According to PET-MAD-S 1.6 (machine-learned potential), PdAu (space group R-3m, no. 166) ((0001) in-plane biaxial strain of +2.4%, no out-of-plane cell relaxation) (remark: without LO-TO splitting) has an ω_max(Γ) of 173 cm⁻¹.
According to MACE-MPA-0+D3(BJ) (machine-learned potential), PbSb2Nb2O9 (space group I4/mmm, no. 139) (remark: without LO-TO splitting) has an ω_max(Γ) of 751 cm⁻¹.
At the MACE-MPA-0 (machine-learned potential) level, a free-standing 2D crystal of NbTiS4 (remark: without LO-TO splitting) shows an ω_max(Γ) of 342 cm⁻¹.
At the r2SCAN level, CuAu-I ordered InGaAs2 (space group P-4m2) (remark: without LO-TO splitting) shows an ω_max(Γ) of 254 cm⁻¹.
At the MACE-MPA-0 (machine-learned potential) level, BaSrPbSnO6 (space group P3m1, no. 156) (remark: without LO-TO splitting) shows an ω_max(Γ) of 565 cm⁻¹.
At the MACE-MPA-0 (machine-learned potential) level, Mg2AsI (space group R3m, no. 160) (+1.5% axial strain in the [11-20] direction) (remark: without LO-TO splitting) shows an ω_max(Γ) of 323 cm⁻¹.
At the Stillinger-Weber (force field) level, a free-standing 2D crystal of MoTe2 (+4.8% uniaxial strain along the shortest lattice vector, other dimensions fixed) (remark: without LO-TO splitting) shows an ω_max(Γ) of 332 cm⁻¹.
At the PET-OMat-S (machine-learned potential) level, SnNiTe2 (space group R-3m, no. 166) (remark: without LO-TO splitting) shows an ω_max(Γ) of 167 cm⁻¹.
According to Tersoff (force field), GeSi3 (space group R3m, no. 160) ((0001) in-plane biaxial strain of +1.5%, no out-of-plane cell relaxation) (remark: without LO-TO splitting) has an ω_max(Γ) of 496 cm⁻¹. Experimentally, Si0.75Ge0.25 (diamond-type random alloy, Fd-3m) has a highest zone-centre phonon of 502 cm⁻¹ (film, 300 K, Raman scattering).
At the SevenNet-l3i5 (machine-learned potential) level, wurtzite GaSb (+1.2% axial strain in the [11-20] direction) (remark: without LO-TO splitting) shows an ω_max(Γ) of 175 cm⁻¹. Measurements on GaSb (F-43m) find a highest zone-centre phonon of 226 cm⁻¹ (by Raman scattering, on a bulk sample).
At the optB88-vdW level, ZrTe2 (space group P-3m1, no. 164) (remark: without LO-TO splitting) shows an ω_max(Γ) of 209 cm⁻¹.
According to PET-MAD-S 1.6 (machine-learned potential), a free-standing 2D crystal of TaMoSe4 (remark: without LO-TO splitting) has an ω_max(Γ) of 317 cm⁻¹.
According to PBE+D3(BJ), demicheleite-(Br) (BiSBr) (remark: without LO-TO splitting) has an ω_max(Γ) of 286 cm⁻¹. When it is measured, the highest zone-centre phonon is 287 cm⁻¹ (at room temperature, by Raman spectroscopy, on crystals).
At the MACE-MPA-0 (machine-learned potential) level, TiNiGe (space group P4/nmm, no. 129) (remark: without LO-TO splitting) shows an ω_max(Γ) of 274 cm⁻¹.
At the PBEsol level, CdGeO3 (space group R-3c, no. 167) (-1% equibiaxial strain in (0001)) (remark: without LO-TO splitting) shows an ω_max(Γ) of 742 cm⁻¹.
According to PET-OMAD-S (machine-learned potential), rock-salt LiCl (+1% equibiaxial strain in (110)) (remark: without LO-TO splitting) has an ω_max(Γ) of 197 cm⁻¹. As measured, LiCl (Fm-3m) has a highest zone-centre phonon of 201 cm⁻¹ (film, far-infrared transmission).
At the LDA level, CsCl-type CsBr (remark: without LO-TO splitting) shows an ω_max(Γ) of 87 cm⁻¹. In experiments on it, the highest zone-centre phonon is 76.39 cm⁻¹ (measured phonon dispersion).
According to PBE, ZB InP (-2% axial strain in the [110] direction) (remark: without LO-TO splitting) has an ω_max(Γ) of 288 cm⁻¹. Measurements on unstrained InP (zinc blende, F-43m) find a highest zone-centre phonon of 302 cm⁻¹ (confocal micro-Raman).
At the PBE level, Na2HCl (space group P4/mbm, no. 127) (remark: without LO-TO splitting) shows an ω_max(Γ) of 809 cm⁻¹.
According to SevenNet-l3i5 (machine-learned potential), CeB6 (space group Pm-3m, no. 221) (+0.5% axial strain in the [111] direction) (remark: without LO-TO splitting) has an ω_max(Γ) of 1362 cm⁻¹. Measurements on unstrained CeB6 (Pm-3m) find a highest zone-centre phonon of 1271 cm⁻¹ (single crystal, 300 K, Raman scattering).
According to PBEsol, ScIn2GaN4 (space group P3m1, no. 156) (remark: without LO-TO splitting) has an ω_max(Γ) of 651 cm⁻¹.
According to MACE-MPA-0 (machine-learned potential), InGaNSb (space group Pmm2) (remark: doubtful: it relaxed to a cell whose proportions differ from the given one's by over 8%; without LO-TO splitting) has an ω_max(Γ) of 441 cm⁻¹.
At the LDA level, Hf2ZrTiO8 (space group P-4m2, no. 115) (remark: without LO-TO splitting) shows an ω_max(Γ) of 687 cm⁻¹.
According to MACE-MPA-0 (machine-learned potential), MgZnZr2O6 (space group Cm, no. 8) (remark: without LO-TO splitting) has an ω_max(Γ) of 634 cm⁻¹.
According to rev-vdW-DF2, Ir3Al (space group Pm-3m, no. 221) (at the lattice parameters of Ir3In) (remark: without LO-TO splitting) has an ω_max(Γ) of 186 cm⁻¹.
According to LDA, AlCu (space group R-3m) (remark: without LO-TO splitting) has an ω_max(Γ) of 340 cm⁻¹.
According to PBEsol, NaCl-type CsF (remark: without LO-TO splitting) has an ω_max(Γ) of 115 cm⁻¹. As measured, CsF (Fm-3m) has a highest zone-centre phonon of 127 cm⁻¹ (film, far-infrared transmission).
According to PBE, CdSnSe2 (space group R-3m, no. 166) (at the lattice parameters of PbSnSe2) (remark: without LO-TO splitting) has an ω_max(Γ) of 118 cm⁻¹.
At the r2SCAN level, MoSiC2 (space group P3m1, no. 156) (remark: without LO-TO splitting) shows an ω_max(Γ) of 777 cm⁻¹.
At the PET-OMat-S (machine-learned potential) level, SrAsFeSnO6 (space group R3, no. 146) (remark: without LO-TO splitting) shows an ω_max(Γ) of 713 cm⁻¹.
At the vdW-DF level, B4 MgO (+3% equibiaxial strain in (11-20)) (remark: without LO-TO splitting) shows an ω_max(Γ) of 511 cm⁻¹. In experiments on unstrained MgO (rocksalt, Fm-3m), the highest zone-centre phonon is 396.5 cm⁻¹ (single crystal, 295 K, infrared reflectance).
At the PBE level, cubic SrZrO3 (space group Pm-3m) (remark: without LO-TO splitting) shows an ω_max(Γ) of 536 cm⁻¹.